First-principles data

Within PBEsol, KSrGeO3F (P-6m2) is found to have a V/N of 19 Å³ per atom.
β-Mn-type Mo3Al2C (+3% (110) biaxial strain) was studied in r2SCAN, where its V/N equals 14 Å³ per atom.
Nb2MoO8 (Cmm2) was studied in PET-OMat-S (machine-learned potential), where its V/N equals 15 Å³ per atom.
Within MS2, LaB4C4 (P-6m2) is found to have a V/N of 13 Å³ per atom.
In3Al2Sb3As2 (Cm) (-2% (001) biaxial strain) was studied in PBEsol, where its V/N equals 29 Å³ per atom.
CsNa2VO4 (I-42m) was studied in optB88-vdW, where its V/N equals 17 Å³ per atom.
Within r2SCAN, NiZn2O4 (Imma) is found to have a V/N of 10 Å³ per atom.
Within HSE12, Zr4AsSe5 (C2/m) is found to have a V/N of 23 Å³ per atom.
Within HSE06, PbCd2STe2 (Imm2) is found to have a V/N of 35 Å³ per atom.
Within PBEsol, ScTa2Ga4 (I4/mmm) (+0.75% (001) biaxial strain) is found to have a V/N of 17 Å³ per atom.
Within r2SCAN, Cd3BeS2Te2 (Pm) is found to have a V/N of 27 Å³ per atom.
cubic SrTiO3 (Pm-3m) (+1.2% (111) biaxial strain) was studied in mBEEF, where its V/N equals 12 Å³ per atom. Experiment gives unstrained SrTiO3 (Pm-3m) a volume of 11.91 Å³/atom (diffraction).
Within MEAM (force field), V7Ni (Im-3m) is found to have a V/N of 13 Å³ per atom.
Within PBEsol, Pb3Zn3S2Se4 (Cm) is found to have a V/N of 28 Å³ per atom.
V5Cr4 (I4/mmm) was studied in r2SCAN, where its V/N equals 12 Å³ per atom.
TaNb2Se6H3 (Cm) (Cm atomic arrangement with 67% mixed pairs) was studied in r²SCAN+D3(BJ), where its V/N equals 17 Å³ per atom.
Within r2SCAN, In4CuO7 (C2/m) is found to have a V/N of 14 Å³ per atom.
Within PET-OMat-S (machine-learned potential), Fe2Ir4Pt3 (C2/m) (remark: not the ground state) is found to have a V/N of 14 Å³ per atom.
Fe4IrPd3 (P4/mmm) was studied in PBEsol, where its V/N equals 13 Å³ per atom.
Pd2CuSn (Fm-3m) (pressure: 4 GPa) was studied in r2SCAN, where its V/N equals 15 Å³ per atom.
NaSr2Fe2N3 (C2/c) (-1.5% uniaxial deformation along [100]) was studied in PBEsol, where its V/N equals 15 Å³ per atom.
Within PET-MAD-S 1.6 (machine-learned potential), Be4CdTe5 (P3m1) is found to have a V/N of 25 Å³ per atom.
Within r2SCAN, Zr2OsCo (R-3m) (remark: not the ground state) is found to have a V/N of 17 Å³ per atom.
Within r2SCAN, WMo5 (P-3m1) is found to have a V/N of 16 Å³ per atom.
Within TM, Ta2VSiC4 (P3m1) is found to have a V/N of 12 Å³ per atom.
hcp Cd (P6_3/mmc) (pressure: 1.5 GPa) was studied in PET-OMAD-S (machine-learned potential), where its V/N equals 20 Å³ per atom. In experiments on Cd (P63/mmc) at ambient pressure, the volume is 21.59 Å³/atom (diffraction).
HfAlGe (Cmcm) (-1.5% (001) biaxial strain) was studied in PBEsol, where its V/N equals 17 Å³ per atom.
Pb3CdSe2Te2 (R-3m) (+1.5% (11-20) biaxial strain) was studied in r2SCAN, where its V/N equals 31 Å³ per atom.
Ba2Pt2Pd2As3 (I-4m2) was studied in PET-MAD-S 1.6 (machine-learned potential), where its V/N equals 22 Å³ per atom.
Mn4PAs3 (Pm) (+3.6% uniaxial deformation along [001]) was studied in PBEsol, where its V/N equals 13 Å³ per atom.
Within SevenNet-l3i5 (machine-learned potential), Mg3Zn3Se5Te (P3m1) is found to have a V/N of 26 Å³ per atom.
Ag3SeH (Pm-3m) was studied in PBEsol, where its V/N equals 15 Å³ per atom.